When RbTlSc2Te4 (space group P-6m2, #187) is calculated with GAM, the cell volume per atom is 35.6 Å³/atom.
We ran BLYP on MAX-phase Ta2GaC (+2% equibiaxial strain in (0001)) and found that its cell volume per atom is 15.3 Å³/atom.
We ran AM05 on PbAl2SnO6 (space group P4/mmm, #123) and found that its cell volume per atom is 10.5 Å³/atom.
We ran DFT (r2SCAN) on Zn2SnGeAs4 (space group Ama2, #40) and found that its cell volume per atom is 24.0 Å³/atom.
We ran vdW-DF-C09 on zinc telluride (space group P63/mmc, #194) (under an applied pressure of 2 GPa) and found that its cell volume per atom is 27.4 Å³/atom. In the lab, ZnTe (F-43m) at ambient pressure shows a volume of 28.22 Å³/atom (diffraction).
We ran BEEF-vdW on GdSH (space group P4/nmm, #129) (under an applied pressure of 4 GPa) and found that its cell volume per atom is 15.5 Å³/atom.
When Ti2Co4CuRh (space group P4/mmm) (at 5 GPa) is calculated with DFT (r2SCAN) (remark: doubtful), the cell volume per atom is 11.9 Å³/atom.
When Sb2Si3S9 (space group P63/m) (-2% biaxial strain in the (0001) plane) is calculated with rev-vdW-DF2, the cell volume per atom is 25.0 Å³/atom.
When Ti2Ta5 (space group I4/mmm) (-3.6% biaxial strain in the (100) plane) is calculated with EAM (force field), the cell volume per atom is 17.5 Å³/atom.
We ran PET-MAD-S 1.6 (machine-learned potential) on A15 Mo3Pt (under an applied pressure of 5 GPa) and found that its cell volume per atom is 15.2 Å³/atom. As measured, Mo3Pt (Pm-3n) at ambient pressure has a volume of 15.50 Å³/atom (diffraction).
When Pb4STe3 (space group P4/mmm) (+2% uniaxial strain along [001]) is calculated with PET-OMat-S (machine-learned potential), the cell volume per atom is 34.0 Å³/atom.
When Ag2CdSnSe2Te2 (space group C2, #5) is calculated with DFT (PBEsol), the cell volume per atom is 30.0 Å³/atom.
We ran PET-OMat-S (machine-learned potential) on Fe5Pt6Ni (space group Cmmm, #65) and found that its cell volume per atom is 13.9 Å³/atom.
When anatase titania is calculated with Buckingham (force field), the cell volume per atom is 11.3 Å³/atom. In the lab, it shows a volume of 11.35 Å³/atom (298 K, diffraction).
When Ti2MoN3 (space group Immm, #71) (under an applied pressure of 12 GPa) is calculated with DFT (r2SCAN), the cell volume per atom is 9.4 Å³/atom.
We ran DFT (PBEsol) on FeIr3Ga2 (space group P4/mmm) (+1% biaxial strain in the (110) plane) and found that its cell volume per atom is 13.7 Å³/atom.